Computed values

With MACE-MPA-0 (machine-learned potential), we obtain for Ga4PAsSb2 [I-4] a C44 of 43.53 GPa, a ν (Hill average) of 0.268, a theoretical Vickers hardness (Hv, empirical model) of 4.682 GPa, a polycrystalline longitudinal sound velocity of 4.380 km s⁻¹, a S-wave velocity of the polycrystalline material of 2.466 km s⁻¹ and a Debye temperature (elastic) of 277.2 K.
With PET-OMat-S (machine-learned potential), we obtain for Li4AuCuSb2 [R3m] a C44 of 18.39 GPa.
Calculations on tetragonal Pb2SnTiO6 (lead tin titanium oxide) [P4/mmm, tetragonal] with MACE-MPA-0 (machine-learned potential) yield a C44 of 80.19 GPa.
Calculations on cubic Ni-Be compound NiBe3 [Pm-3m, cubic] with DFT (PBEsol) yield a C44 of 163.0 GPa and a ν (Hill average) of 0.293.
Calculations on Cs2PbCdBr6 [P4/mmm] with PET-OMat-S (machine-learned potential) yield a C44 of 5.37 GPa, a ν (Hill average) of 0.313, a polycrystalline longitudinal sound velocity of 2.654 km s⁻¹, a S-wave velocity of the polycrystalline material of 1.385 km s⁻¹ and a Debye temperature (elastic) of 135.4 K.
Experimentally, GaN (P63mc) has a C44 of 100.1 GPa (wurtzite, 0 K, through-thickness acoustic resonance), a Poisson's ratio of 0.23 (biaxial strain, survey of literature data, x-ray lattice strain), a Vickers hardness of 12 GPa, a longitudinal speed of sound of 8 km/s (wurtzite), a transverse speed of sound of 4.44 km/s (from the single-crystal elastic constants) and a Debye temperature of 600 K (wurtzite). Calculations on hexagonal gallium nitride with GFN1-xTB (tight binding) yield a C44 of 42.48 GPa, a ν (Hill average) of 0.270, a theoretical Vickers hardness (Hv, empirical model) of 7.989 GPa, a polycrystalline longitudinal sound velocity of 5.598 km s⁻¹, a S-wave velocity of the polycrystalline material of 3.140 km s⁻¹ and a Debye temperature (elastic) of 443.0 K.
With PET-OMat-S (machine-learned potential), we obtain for ZrMoN2 [P3m1] a C44 of 156.8 GPa, a ν (Hill average) of 0.280, a polycrystalline longitudinal sound velocity of 7.395 km s⁻¹, a S-wave velocity of the polycrystalline material of 4.086 km s⁻¹ and a Debye temperature (elastic) of 604.6 K.
As measured, SnO2 (P42/mnm) has a C44 of 103.1 GPa (cassiterite (rutile structure), 298 K), a Poisson's ratio of 0.291 (polycrystal, 293 K), a longitudinal speed of sound of 6.95 km/s (cassiterite), a transverse speed of sound of 3.75 km/s (polycrystal, ultrasonic) and a Debye temperature of 570 K. Calculations on rutile tin dioxide with MACE-MPA-0 (machine-learned potential) yield a C44 of 86.02 GPa, a ν (Hill average) of 0.290, a polycrystalline longitudinal sound velocity of 6.559 km s⁻¹, a S-wave velocity of the polycrystalline material of 3.564 km s⁻¹ and a Debye temperature (elastic) of 509.6 K.
In experiments on Sn (I41/amd), the Poisson's ratio is 0.36, the Vickers hardness is 5 kgf/mm² and the transverse speed of sound is 1.6 km/s (polycrystal). In experiments on Sn (phase not stated), the longitudinal speed of sound is 3.32 km/s (bulk (plate) velocity) and the Debye temperature is 200 K (low-temperature limit). With PW91, we obtain for Sn [I4/mmm] (remark: doubtful) a C44 of 16.60 GPa, a ν (Hill average) of 0.296, a theoretical Vickers hardness (Hv, empirical model) of 2.405 GPa, a polycrystalline longitudinal sound velocity of 3.295 km s⁻¹, a S-wave velocity of the polycrystalline material of 1.774 km s⁻¹ and a Debye temperature (elastic) of 174.0 K.
With DFT (PBEsol), we obtain for trigonal ordered InP0.5As0.5 [P3m1, trigonal] a C44 of 23.54 GPa, a ν (Hill average) of 0.296, a theoretical Vickers hardness (Hv, empirical model) of 4.290 GPa, a polycrystalline longitudinal sound velocity of 4.342 km s⁻¹, a S-wave velocity of the polycrystalline material of 2.335 km s⁻¹ and a Debye temperature (elastic) of 259.6 K.
With MACE-MPA-0 (machine-learned potential), we obtain for tetragonal Ba2TaOsO6 (barium tantalum osmium oxide) [P4/mmm, tetragonal] a C44 of 73.42 GPa, a ν (Hill average) of 0.324, a polycrystalline longitudinal sound velocity of 5.390 km s⁻¹, a S-wave velocity of the polycrystalline material of 2.753 km s⁻¹ and a Debye temperature (elastic) of 381.8 K.
In experiments on S (amorphous, glassy), the Poisson's ratio is 0.379 (273 K). Calculations on trigonal sulfur [P3_121, trigonal] with SevenNet-0 (machine-learned potential) (remark: doubtful: it relaxed to a cell whose proportions differ from the given one's by over 8%) yield a C44 of 0.96 GPa and a ν (Hill average) of 0.276.